berthierite (FeSb<sub>2</sub>S<sub>4</sub>) by revTPSS → total magnetic moment per atom 0.00 μB per atom
Sc<sub>5</sub>Sn<sub>3</sub> in P6<sub>3</sub>/mcm by GGA-PBEsol → total magnetic moment per atom 0.00 μB per atom
B2 YIr in Pm-3m by revTPSS → total magnetic moment per atom 0.00 μB per atom
C15 LaPt<sub>2</sub> by GGA-PBEsol → total magnetic moment per atom 0.00 μB per atom
L21 Fe<sub>2</sub>VSn by r2SCAN+D4 (remark: in its own antiferromagnetic order) → total magnetic moment per atom 0.00 μB per atom
EuCd<sub>2</sub>P<sub>2</sub> in P-3m1 by vdW-DF-cx → total magnetic moment per atom 1.40 μB per atom; vs expt.: saturation moment per atom = 1.38 μB (trigonal CaAl2Si2-type, 1.8 K, magnetometry)
Fe4O5 in Cmcm by r²SCAN → total magnetic moment per atom 0.49 μB per atom
C15 LuFe2 in Fd-3m by r²SCAN → total magnetic moment per atom 1.24 μB per atom; vs expt.: saturation moment per atom = 1 μB (upper end of the range 2.85-3.00 quoted from two earlier measurements)
inverse Heusler Fe2CoSi in F-43m by GGA-PBE → total magnetic moment per atom 1.24 μB per atom; vs expt.: saturation moment per atom = 1.22 μB (polycrystal, 5 K, SQUID magnetometry at 5 T)
NiCr<sub>2</sub>O<sub>4</sub> in Fd-3m by revPBE+D3 (remark: D3 may have made this false) → total magnetic moment per atom 0.57 μB per atom; vs expt.: saturation moment per atom = 0.0471 μB (spinel)
Ca<sub>2</sub>CuO<sub>3</sub> in Immm by r²SCAN (remark: in its own antiferromagnetic order) → total magnetic moment per atom 0.00 μB per atom
Pb<sub>2</sub>(VO)<sub>3</sub>(SeO<sub>3</sub>)<sub>5</sub> in Pnma by HSE (remark: in its own antiferromagnetic order) → total magnetic moment per atom 0.00 μB per atom
Heusler Co2MnSi in Fm-3m by BEEF-vdW → total magnetic moment per atom 1.25 μB per atom; vs expt.: saturation moment per atom = 1.2 μB (L2_1)
infinite-layer LaNiO<sub>2</sub> by GGA-PBE (remark: in its own antiferromagnetic order) → total magnetic moment per atom 0.00 μB per atom
YbPO<sub>4</sub> in I4<sub>1</sub>/amd by LAK (remark: in its own antiferromagnetic order) → total magnetic moment per atom 0.00 μB per atom
bcc Fe in Im-3m by r2SCAN0 → total magnetic moment per atom 2.88 μB per atom; vs expt.: saturation moment per atom = 2.2 μB (bcc)